galaxite (MnAl2O4)
functional: r²SCAN+U+rVV10
formation energy: -3.02 eV per atom
lab value: formation enthalpy = -2100.4 kJ/mol, or -3.1099 eV/atom (cubic, 298 K)

tetragonal Ti3Ni2Zn3 in P4/mmm, #123
functional: r²SCAN, for its lowest face
surface energy: 1.25 J/m²
work function: 3.78 eV

hexagonal Zr5Sn3B in P63/mcm, #193, (11-20) slab
functional: r2SCAN
work function: 4.30 eV

tetragonal PbTeO3
functional: HSE06+D3
volume: 16.4 Å³ per atom
lab value: PbTeO3 (C2/c): volume = 17.46 Å³/atom (295 K, diffraction)

Mn2Pd3 in I4/mmm, (001) surface
functional: RPBE
adsorption energy of H by RPBE: -0.10 eV
adsorption energy of CO by RPBE: -0.81 eV
adsorption energy of H less that of CO by RPBE: 0.71 eV

monoclinic Fe8Co2Ge in C2/m, #12
functional: r2SCAN
net magnetic moment: 2.27 μB per atom

tetragonal Pr2CoAl4Si2 in I4/mmm, #139
functional: r2SCAN
bulk modulus: 93 GPa

β-Nb2C in P-31m, #162
functional: r2SCAN
remark: −3.56 eV on another face
adsorption energy of O by r2SCAN: -2.849 eV

tetragonal Tl24SrZn7Cl40 in I-4m2, #119
functional: HSEsol
calculated band gap with spin-orbit coupling: 3.58 eV
density: 5.70 g/cm³
energy above competing phases: 19 meV/atom

tetragonal MgGa2SnN4 in I-42m, #121
functional: r²SCAN+rVV10
calculated band gap: 1.64 eV

elpasolite-type (NH4)2NaInF6, (210) slab
functional: r2SCAN
surface energy: 0.38 J/m²

hexagonal V3GaC2 in P63/mmc, #194
functional: PBEsol
bulk modulus: 219 GPa

tetragonal ZnBeO2 in I-42d, #122, (110) slab, slab: large
functional: the study of adsorption in HSE06+D4 (starting from r²SCAN's structures)
adsorption energy of H by HSE06+D4: 1.11 eV

trigonal Sc2CoAgSn2 in P3m1, #156
functional: r²SCAN+rVV10
bulk modulus: 85 GPa

cubic HfGa26As27 in F-43m, #216
functional: r2SCAN
volume: 23.0 Å³ per atom

orthorhombic CsNd2Ag3Te5 in Cmcm, #63, (150) slab
functional: r²SCAN+rVV10
remark: perhaps lowered by a distortion
surface energy: 0.42 J/m²